Simulation summary

PET-MAD-S 1.6 (machine-learned potential) run on Zn4MgO5 in Imm2, under uniaxial strain of +2.4% in the [010] direction finished: volume = 11.9 Å³/atom
PBEsol run on MgCd2HgTe4 in Pm, -2.25% uniaxial strain along [010] finished: mean electron effective mass = 0.06 m_e
MACE-MPA-0 (machine-learned potential) run on IrSrCa2O6 in Fm-3m finished: volume = 15.2 Å³/atom
SCAN run on MoCaSr2O6 in Fm-3m finished: computed smallest direct gap = 2.542 eV; vs expt.: MoCaSr2O6 (P21/c): optical gap = 2.7 eV (at room temperature, from the onset of optical absorption)
PBEsol run on NaCl, same cell size and shape as AgCl finished: Poisson's ratio (Hill average) = 0.289, longitudinal speed of sound in a polycrystal = 5.136 km/s, transverse speed of sound in a polycrystal = 2.796 km/s, elastic Debye temperature = 340.8 K; vs expt.: unstrained NaCl (Fm-3m): Poisson's ratio = 0.25 (298 K), longitudinal speed of sound = 4780 m/s; unstrained NaCl (NaCl type, Fm-3m): Debye temperature = 278 K (diffraction, from X-ray Debye-Waller factors); unstrained NaCl (halite, Fm-3m): transverse speed of sound = 2.628 km/s
PBE+D3(BJ) run on Bi2O2Se in I4/mmm, under uniaxial strain of -2.4% in the [001] direction finished: computed band gap = 0.42 eV
PBEsol run on AgBSi in P63/mmc finished: volume = 13.7 Å³/atom
PBEsol run on Ti2CaBaO6 in Amm2, same cell size and shape as BaSrTi2O6 finished: mean electron effective mass = 0.70 m_e
LDA run on Tl3AsS3 in R3m, (11-20) biaxial strain, ε = +1% finished: hole mass (harmonic mean over directions) = 0.370 m_e
LAK run on NbTaP2 in Imm2, Imm2-type order, 17% pairs of dissimilar atoms finished: computed band gap = 0.00 eV
PBE run on Sn3CGe2 in I-4m2 finished: lattice constant a = 4.111 Å, lattice constant c = 17.71 Å, density = 5.697 g/cm³, mean distance to the nearest neighbour = 2.490 Å, shortest distance from Ge to its first shell of neighbours = 2.624 Å, longest distance from Ge to its first shell of neighbours = 2.633 Å
PBE+U run on CuCl in F-43m, on the lattice of CuBr finished: bulk modulus = 17 GPa; vs expt.: unstrained CuCl (sphalerite, F-43m): bulk modulus = 39.3 GPa
SevenNet-0 (machine-learned potential) run on SnCuAu2 in F-43m, P = 1.5 GPa finished: volume = 18.0 Å³/atom
rSCAN run on InP finished: volume = 25.6 Å³/atom; vs expt.: volume = 25.41 Å³/atom (diffraction)
vdW-DF-cx run on rock salt BaS finished: volume = 32.3 Å³/atom; vs expt.: volume = 32.58 Å³/atom (diffraction)
CHGNet 0.3.0 (machine-learned potential) run on fcc Co finished: shear modulus (Hill average) = 45.81 GPa, Young's modulus (Hill average) = 122.0 GPa, elastic constant C11 = 146.2 GPa, elastic constant C12 = 108.4 GPa, elastic constant C44 = 81.58 GPa, Poisson's ratio (Hill average) = 0.332; vs expt.: Young's modulus = 199.7 GPa (β (fcc), 298 K), C11 = 225 GPa (298 K), C12 = 160 GPa (298 K), C44 = 92 GPa (298 K), Poisson's ratio = 0.337 (β (fcc), 298 K); Co (P63/mmc): shear modulus = 76.532 GPa
PET-OMat-S+D3(BJ) (machine-learned potential) run on InSc4N5 in C2/m, under uniaxial strain of -0.8% in the [001] direction finished: energy relative to the unstrained cell = 0.767 meV/atom, uniaxial stress, positive in tension = -2.715 GPa
LDA run on Cd6Se5Te in Cm finished: volume = 28.2 Å³/atom
PBEsol run on PdCo8Fe3 in P2/m finished: density of states within about 0.4 eV of the Fermi level = 1.105 states/eV per atom, spin polarisation near the Fermi level = -44.60 %, largest spin moment on one atom = 2.614 μB
r2SCAN run on Cd6SSe5 in Cm finished: lattice constant a = 22.39 Å, lattice constant b = 4.310 Å, lattice constant c = 7.464 Å, density = 5.384 g/cm³, mean distance to the nearest neighbour = 2.620 Å, β of the conventional cell = 109.4 °
PBEsol run on Sn3Si5C4Ge4 in P3m1 finished: formation energy = 0.50 eV/atom
LAK run on VWGe2Si2 in P4mm finished: density of states within about 0.2 eV of the Fermi level = 0.306 states/eV per atom
r2SCAN run on GeS in Fm-3m finished: computed band gap = 0.16 eV; vs expt.: GeS (Pnma): band gap = 1.8 eV (300 K)
PBE run on SbO in Pm-3m finished: density = 6.661 g/cm³, mean distance to the nearest neighbour = 2.344 Å, lattice constant a = 4.688 Å, mean distance from the Sb site to its 4 nearest neighbours = 2.344 Å